First-principles data

| compound | space group | theory | result | expt. |
|---|---|---|---|---|
| CuSc₂AsS₂ | I4̄m2 | GGA-PBEsol | E_f -1.04 eV atom⁻¹ | - |
| La₃YAl₄S₁₂ | Pm | MACE-MPA-0 (machine-learned potential) | lowest zone-center optical phonon frequency (negative if imaginary) 68.15 cm^-1 | - |
| Ta2Se | P4/nmm | HSE06+D3(BJ) | calculated band-gap energy 0.00 eV | band gap = 0 eV (a metal, no gap) |
| LaAu₂InO₄ | P3̄m1 | GGA-PBEsol | lowest zone-center optical phonon frequency (negative if imaginary) 21.56 cm^-1 | - |